Computed values

## NiFe2Pt3 (space group No. 25)
DFT-r2SCAN results
average DOS within approximately ±0.2 eV of the Fermi level: 0.588 states/eV per atom
spin polarisation in the vicinity of the Fermi level: -41.86 %
maximum spin magnetic moment on a single atom: 3.274 μB

## CuAuTa2 (space group No. 47)
WC results
volume: 15.9 Å3/atom

## CdLi2SiSe4 (space group No. 82)
PBE+D4 results
G_H: 14.82 GPa
aggregate Young's modulus Y (VRH): 39.33 GPa
stiffness matrix element C11: 50.83 GPa
stiffness matrix element C12: 27.23 GPa
stiffness matrix element C13: 33.33 GPa

## NiCo4Si10 (space group No. 71)
DFT-PBEsol results
average DOS within approximately ±0.4 eV of the Fermi level: 0.294 states/eV per atom

## BiSbTe3 (space group No. 8)
PBE+D3(BJ) results
unit cell dimension a: 7.506 Å
cell parameter along the b axis: 12.99 Å
c-axis lattice parameter: 10.32 Å
ρ_calc: 7.283 g cm⁻³
mean nearest-neighbor separation: 3.044 Å
lattice angle β of the conventional cell: 104.0 degrees

## MoW2O9 (space group No. 65), (010)-plane biaxial strain: +1%
DFT-PBE results
longest W–neighbour distance in the first coordination sphere: 1.936 Å
ε_⊥ (normal to the (010) plane): -0.316 %

## MgCdZn2Te4 (space group Pm)
DFT-PBE results
mean distance d_avg of the 4 nearest atoms from the Te site: 2.761 Å

## NbNO (space group No. 109), (001) plane strained biaxially by +3%, remaining dimensions unchanged
AM05 results
calculated E_g: 0.94 eV
expt.: NbNO (P21/c): optical gap 2.1 eV (at an unstated temperature, on a film)

## sphalerite (ZnS), uniaxial strain ε = +1.6% along [111]
DFT-PBEsol results
unit cell dimension a: 5.374 Å
ρ_calc: 4.171 g cm⁻³
mean nearest-neighbor separation: 2.324 Å
minimum distance from Zn to its nearest neighbors: 2.324 Å
longest Zn–neighbour distance in the first coordination sphere: 2.336 Å
average lateral strain: -0.379 %
expt.: unstrained ZnS (cubic (c-ZnS), F-43m): a = 5.41 Å; unstrained ZnS (α, cubic, F-43m): density 4.09 g/cm³ (293 K)

## ScInO3 (space group No. 161), at 20 gigapascals
CHGNet 0.3.0 (machine-learned potential) results
volume: 11.3 Å3/atom

## ordered Ge0.5Si0.5S2 (space group No. 82)
WC results
hole eff. mass (directional harmonic avg.): 1.107 m_0

## TiCsSSe (space group No. 25)
DFT (LDA) results
volume: 31.1 Å3/atom

## defect chalcopyrite Ga2ZnTe4
DFT-PBEsol results
unit cell dimension a: 5.929 Å
c-axis lattice parameter: 11.78 Å
ρ_calc: 5.735 g cm⁻³
mean nearest-neighbor separation: 2.635 Å
expt.: a = 5.937, c = 11.87 Å (defect chalcopyrite, 298 K, structure uncertain), density 5.67 g/cm³ (defect chalcopyrite, structure type marked uncertain)

## WTe2, two-dimensional (2D) nanosheet, uniaxial strain ε_xx = -1.5%, x ∥ shortest lattice vector
HSE06@PBE results
remark: doubtful: the step to a band edge, which was taken from another method's bands, may not hold here
EA: 3.13 eV

## CSi3 (space group No. 115), +2.25% [100]/[001] shear strain
DFT-PBE results
average DOS within approximately ±0.2 eV of the Fermi level: 0.138 states/eV per atom
elastic strain energy: 2.619 meV per atom
stress in shear: 2.447 GPa

## TiZn (space group Pm-3m), at 9 GPa
DFT-PBEsol results
unit cell dimension a: 3.037 Å
ρ_calc: 6.716 g cm⁻³
mean nearest-neighbor separation: 2.630 Å
mean distance d_avg of the 8 nearest atoms from the Zn site: 2.630 Å
expt.: TiZn (B2 (CsCl type), Pm-3m) at ambient pressure: a = 3.146 Å

## Ag6GaSn (space group Pmm2)
DFT (LDA) results
average DOS within approximately ±0.2 eV of the Fermi level: 0.263 states/eV per atom

## NbTaLuLaO8 (space group No. 3), (010)-plane biaxial strain: -2%
AM05 results
hole eff. mass (directional harmonic avg.): 1.964 m_0

## Ni2MnCo2Fe5 (space group No. 123)
PET-OMat-S (machine-learned potential) results
remark: without LO-TO splitting
highest Γ-point phonon frequency: 269 cm⁻¹

## wurtzite GaN (space group P63mc)
GW (G₀W₀@PBE) results
calculated direct band gap: 3.111 eV
expt.: band gap 3.4 eV (hexagonal)

## Sn2Cu3Sb2 (space group No. 8)
DFT-PBEsol results
formation enthalpy: 0.02 eV per atom

## SnP3 (space group No. 166), at 2 gigapascals
DFT-PBE results
average DOS within approximately ±0.2 eV of the Fermi level: 0.226 states/eV per atom

## Sn3Ge4Se7 (space group C2/m)
optB86b-vdW results
calculated E_g: 0.00 eV

## InBN2 (space group No. 187)
rev-vdW-DF2 results
remark: doubtful: the cell is unstable against strain in DFT
stiffness matrix element C11: -176600 GPa
stiffness matrix element C12: 177100 GPa
stiffness matrix element C13: 63.90 GPa
stiffness matrix element C33: 30.94 GPa
stiffness matrix element C44: 35.40 GPa

## SiWO5 (space group No. 107), at 20 gigapascals
HSE06@PBE results
calculated E_g: 3.64 eV

## SnSr2S4 (space group No. 40), uniaxial strain ε = -1% along [100]
DFT-PBEsol results
elastic strain energy: 0.357 meV per atom
σ_uniaxial (tensile > 0): -0.400 GPa

## In2CoBa2O6 (space group No. 8)
PBE+U results
net magnetic moment μ: 0.25 μB/atom

## L10 NiCu (space group No. 123), uniaxial strain ε = +3% along [100]
MEAM (force field) results
volume: 11.5 Å3/atom

## ordered Ta0.2Nb0.8N (space group No. 187)
DFT-PBE results
remark: doubtful: it includes the strain energy of another functional's geometry
formation enthalpy: -1.16 eV per atom

## RhSi (space group No. 14), uniaxial strain ε = -2.4% along [001]
PET-OMAD-S (machine-learned potential) results
elastic strain energy: 4.726 meV per atom
σ_uniaxial (tensile > 0): -4.957 GPa

## PtIrTa5Nb (space group No. 25), (100)-plane biaxial strain: -1%
DFT-r2SCAN results
unit cell dimension a: 5.194 Å
cell parameter along the b axis: 5.114 Å
c-axis lattice parameter: 5.085 Å
ρ_calc: 17.02 g cm⁻³
mean nearest-neighbor separation: 2.627 Å
minimum distance from Ta to its nearest neighbors: 2.533 Å

## GeBi2S2Te2, sheet
DFT-PBEsol results
softest optical mode frequency at q = 0 (negative if unstable): 37.09 cm⁻¹